Experiment gives unstrained Mg2SiO4 (Pnma) a volume of 10.37 Å³/atom (diffraction). When forsterite (Mg2SiO4) (+0.8% [100] uniaxial strain) is calculated with SevenNet-0 (machine-learned potential), the volume per atom is 11 Å3/atom.
We ran rev-vdW-DF2 on trigonal PtMoSe4 [P-3m1, No. 164] and found that its heat of formation is -0.3 eV per atom.
In the lab, AlN (P63mc) shows a shear modulus of 130 GPa and a Young's modulus of 350 GPa (typical value). We ran rev-vdW-DF2 on hexagonal AlN [P-6m2, No. 187] and found that its GH is 49.41 GPa, its Hill-averaged Young's modulus is 128.0 GPa, its elastic stiffness coefficient c11 is 395.7 GPa, its elastic stiffness coefficient c12 is 273.9 GPa and its elastic stiffness coefficient c13 is 32.68 GPa.
As measured, SiC (P63mc) has a = 3.08 Å (4H, may contain about 1 at% Al, X-ray diffraction) and a density of 3.211 g/cm³ (4H). We ran DFT-PBEsol on 4H-SiC [P6_3mc, No. 186] and found that its unit cell dimension a is 3.078 Å, its lattice parameter c is 10.07 Å, its calculated density is 3.223 g/cm3, its average nearest-neighbor distance is 1.884 Å, its smallest first-neighbour distance of silicon is 1.883 Å and its distance from silicon to the furthest atom in its first coordination sphere is 1.894 Å.
We ran DFT-PBE on tetragonal NbW2 [I4/mmm, No. 139] (-0.8% (001) biaxial strain) and found that its volume per atom is 17 Å3/atom.
We ran SevenNet-0 (machine-learned potential) on tetragonal LaPd2Ge2 [I4/mmm, No. 139] (+2% [100] uniaxial strain) and found that its volume per atom is 20 Å3/atom.
We ran rev-vdW-DF2 on tetragonal ZnCdSe2 [P4mm, No. 99] (keeping the SnCdSe2 lattice) and found that its average nearest-neighbor distance is 2.659 Å and its mean Zn-site bond distance (CN = 4) is 2.633 Å.
We ran DFT (LDA) on monoclinic ZnSnO3 [C2/m, No. 12] and found that its volume per atom is 12 Å3/atom.